First-principles data

* C5 Cr1 Mo2 W2 (space group Amm2): PBEsol mean atomic volume 9.8 Å3/atom
* L1₂-ordered Pt3Ag: vdW-DF3-opt2 mean atomic volume 15.6 Å3/atom; vs experiment: volume 14.83 Å³/atom (diffraction)
* Fe3 Mn1 (space group R-3m): MEAM (force field) mean atomic volume 11.9 Å3/atom
* wurtzite mercury(II) sulfide: PET-OMat-S (machine-learned potential) mean atomic volume 27.0 Å3/atom; vs experiment: HgS (F-43m): volume 25.05 Å³/atom (diffraction)
* O3 S1 Zn4 (space group I-42m), +0.8% uniaxial strain parallel to [110]: PBEsol mean atomic volume 13.4 Å3/atom
* ordered Hf0.5Ti0.5Ag5 (space group I4/mmm), +1% uniaxial strain parallel to [001]: PBEsol mean atomic volume 17.0 Å3/atom
* La2 Lu1 O6 Sc1 (space group P-6m2): r2SCAN mean atomic volume 19.4 Å3/atom
* carbon dioxide (space group Cmce): r²SCAN+rVV10 (remark: doubtful) mean atomic volume 13.5 Å3/atom; vs experiment: CO2 (Pa-3): volume 14.82 Å³/atom (150 K, diffraction)
* Br2 Cl4 K1 Mo1 Rb1 (space group C2), -2.4% uniaxial strain parallel to [001]: PBEsol mean atomic volume 27.7 Å3/atom
* SnBi4S7 (space group Cm), -4.5% uniaxial strain along [100]: SevenNet-0 (machine-learned potential) mean atomic volume 27.0 Å3/atom
* Cu2 Ga5 Ti1 (space group I4/mmm), (001) in-plane biaxial strain of +0.5%: r2SCAN mean atomic volume 14.4 Å3/atom
* Bi2 S2 Se1 (space group Pnnm): PBEsol mean atomic volume 29.4 Å3/atom